Computed values

[rVV10] C₂₁H₁₂OTe₂ (space group P2/c): effective mass of electrons = 1.99 m_e
[LDA] CoPt3GeSi3 (space group Pm), -2.4% biaxial strain in the (010) plane: near-Fermi-level density of states (DOS, window half-width ≈ 0.2 eV) = 0.274 states/eV per atom
[PET-OMAD-S+D3(BJ) (machine-learned potential)] Cs2TlBiCl6 (space group Fm-3m): formation enthalpy = -1.53 eV atom⁻¹
[GGA-PBEsol] Ni₂AgIn₄ (space group R-3m) (remark: without LO-TO splitting): top zone-centre optical mode = 195 cm-1
[r²SCAN] BeSc₂SiN₄ (space group I-42m), at the lattice parameters of BeAl₂SiN₄: mean nearest-neighbour distance = 1.770 Å, average nearest-neighbor distance at the 4-coordinate Sc site = 1.958 Å
[PET-OMat-S (machine-learned potential)] CuRuTi₂ (space group P4/mmm) (remark: without LO-TO splitting): top zone-centre optical mode = 341 cm-1
[r²SCAN] LiNbO3-type MgTiO3 (space group R3c), +2.25% uniaxial strain along [1-100], other dimensions held (remark: doubtful): effective mass of electrons = 2.07 m_e
[r²SCAN] Pt2Sn (space group P63/mmc): formation enthalpy = -0.33 eV atom⁻¹
[PET-OMat-S (machine-learned potential)] LaPt4Ag (space group F-43m): softest optical mode frequency at q = 0 (negative if unstable) = 56.84 cm-1
[TM] HfTiSSe3 (space group Pm) (remark: doubtful: it includes the strain energy of another functional's geometry): formation enthalpy = -1.33 eV atom⁻¹
[GGA-PBEsol] Eu₂MgH₆ (space group P-3m1): mean atomic volume = 10.8 Å³ per atom
[OFR2] orthorhombic IrSi, uniaxial [010] strain of +1.5%: mean atomic volume = 14.2 Å³ per atom; vs lab value: unstrained IrSi (Pnma): volume 13.99 Å³/atom (diffraction)
[PBEsol+DMFT] W₂VSnSe₈ (space group P3m1): highest long-lived on-site d-electron moment in the paramagnetic (PM) phase = 0.939 Bohr magnetons, maximum equal-time d-shell moment = 2.035 Bohr magnetons, quasiparticle mass enhancement 1/Z = 1.588
[EAM (force field)] CoPt4 (space group I4/mmm), +1.6% biaxial strain in the (001) plane: mean atomic volume = 14.3 Å³ per atom
[HSE06+D3] C₇H₅BrO₂ (space group P2₁): density = 1.968 g/cm3, mean nearest-neighbour distance = 1.184 Å, unit-cell parameter a = 4.030 Å, lattice constant b = 6.039 Å, cell parameter along the c axis = 13.96 Å, conventional unit-cell parameter β = 92.96 degrees
[r2SCAN+D3(BJ)] C₁₁H₁₅AgCl₂N₂O₂ (space group P1) (remark: doubtful): effective mass of electrons = 5.87 m_e
[CAM-B3LYP] Cs2Rb2NiPdSe4 (space group Pmm2): computed minimum direct energy gap = 5.234 eV
[PBE+U] Eu₃Cu₃Sb₄ (space group I-43d): maximum local spin moment = 6.710 Bohr magnetons
[GGA-PBEsol] Re7Fe (space group Fm-3m): total magnetic moment per atom = 0.09 μB/atom
[PET-OMat-S (machine-learned potential)] Sr₂Mn₄GaSi₃ (space group Amm2): formation enthalpy = -0.27 eV atom⁻¹
[MACE-MPA-0 (machine-learned potential)] SrVSb₂ (space group R-3m) (remark: doubtful: it relaxed to a cell whose proportions differ from the given one's by over 8%; without LO-TO splitting): top zone-centre optical mode = 171 cm-1
[GGA-PBEsol] Li₃BiTe₄ (space group I4/mmm): formation enthalpy = -0.46 eV atom⁻¹
[BLYP+U] RbTaCl6 (space group C2/m): directionally averaged hole effective mass (harmonic mean) = 1.794 m_e
[HSE] MoPt₂Se₅Te (space group P3m1) (remark: doubtful: it includes the strain energy of another functional's geometry): formation enthalpy = -0.33 eV atom⁻¹